Q: What does r²SCAN+rVV10 give for NpI3 [Cmcm]?
A: The volume is 38 Å^3/atom.

Measurements on CsCuNpS3 (Cmcm) find a volume of 25.55 Å³/atom (100 K, diffraction).
Task: estimate the r²SCAN+rVV10 result for orthorhombic CsCuNpS3 [Cmcm].
Answer: volume 26 Å^3/atom

Task: estimate the r²SCAN result for Sr2Ag(PO4)2 [C2/m].
Answer: volume 15 Å^3/atom

Task: estimate the r²SCAN result for tetragonal Ru2Si2Yb [I4/mmm].
Answer: volume 17 Å^3/atom

Q: What does r²SCAN give for cubic CHf2 [Fd-3m]?
A: The volume is 16 Å^3/atom.

Task: estimate the r²SCAN result for double perovskite Ca2O6OsSc.
Answer: volume 12 Å^3/atom

Task: estimate the r²SCAN result for orthorhombic CuS3TlZr [Cmcm].
Answer: volume 22 Å^3/atom

Task: estimate the r²SCAN result for orthorhombic O4Sr3Zn [Cmmm].
Answer: volume 16 Å^3/atom

In the lab, Fe2O6W (Pbcn) shows a volume of 10.59 Å³/atom (diffraction).
Q: What does r²SCAN+U give for gamma-Fe2O6W?
A: The volume is 11 Å^3/atom.

Q: What does r²SCAN give for monoclinic FMoO4Sm [P21/c]?
A: The volume is 15 Å^3/atom.

As measured, Br2Pd (C2/c) has a volume of 27.39 Å³/atom (diffraction).
Q: What does r²SCAN+rVV10 give for monoclinic Br2Pd [C2/c]?
A: The volume is 27 Å^3/atom.

Task: estimate the r²SCAN result for orthorhombic BaCuErS3 [Cmcm].
Answer: volume 23 Å^3/atom